Calculated properties

At the PBEsol level, Hf3ZrO8 [P2/m] shows a bulk modulus B of 224 GPa.

According to HSE06, CdIn2SeTe3 [P1] has a theoretical band gap E$_g$ of 1.62 eV.

According to LDA, Cu$_2$GeTe$_3$ (copper germanium telluride) [Imm2] has a density of states N(E) averaged over approximately E$_F$ ± 0.2 eV of 0.177 states/eV per atom.

At the HSE06 level, CdO [Fm-3m] (-2.25% biaxial strain in the (110) plane) shows a volume of 12.7 Å3/atom. Measurements on unstrained CdO (Fm-3m) find a volume of 12.95 Å³/atom (diffraction).

According to AM05, Ni$_2$AuIn [P4/mmm] (constrained to the Pd$_2$AuIn lattice) (remark: doubtful) has a Fermi-surface average of v$_F$ of 2.561 10⁵ m/s.

At the r²SCAN level, PbSc$_2$GeO$_6$ [R3] shows an electron effective mass of 0.80 m_0.

According to DD-r2SCANH, Ba2YAuO6 [Fm-3m] has a theoretical minimum direct energy gap of 3.773 eV.

According to PBEsol, rock salt barium oxide (-0.5% isotropic strain within the (001) plane) has a theoretical band gap E$_g$ of 1.83 eV. Experiment gives unstrained BaO (Fm-3m) a band gap of 3.95 eV.

According to LDA, dolomite-type SrMgC$_2$O$_6$ has a formation energy of -2.50 eV/atom.

According to PBEsol, YFe$_2$GeSi [I4mm] (-0.75% isotropic strain within the (001) plane) has a strain component in the direction normal to (001) of 1.074 %.

At the PBEsol level, Nb$_4$WCr [P4/mmm] shows a softest optical mode frequency at q = 0 (negative if unstable) of 53.73 1/cm.

According to PBEsol, Sr$_5$MgS$_6$ [C2/m] has a softest optical mode frequency at q = 0 (negative if unstable) of 96.40 1/cm, an average high-frequency dielectric constant of 5.025 and a direction-averaged n(0) of 2.242.

According to PBEsol, Ga$_2$BP$_3$ [I$\bar{4}$m2] (constrained to the Al$_2$BP$_3$ lattice) has a theoretical minimum direct energy gap of 0.620 eV.

At the HSE03 level, L12 Fe$_3$Ga [Pm$\bar{3}$m] ((001) biaxial strain, ε$_∥$ = +2%, ε$_⊥$ = 0) shows a magnetic moment of 2.17 μB/atom.

At the PBEsol level, Au$_2$TiAl [Fm$\bar{3}$m] shows a volume of 16.2 Å3/atom.

At the HSE06 level, K3TlF4 [Pm-3m] shows a theoretical band gap E$_g$ of 4.69 eV.